First-principles data

| formula | symmetry | theory | remark | theoretical band gap [eV] | experiment |
|---|---|---|---|---|---|
| AuSeO$_3$ | #2 | r2SCAN | - | 1.48 | - |
| Ca$_2$NiOsO$_6$ (calcium nickel osmium oxide) | #14 | r2SCAN | without spin-orbit coupling | 0.00 | band gap 0.33 eV (polycrystal, transport gap from activated four-probe dc conductivity) |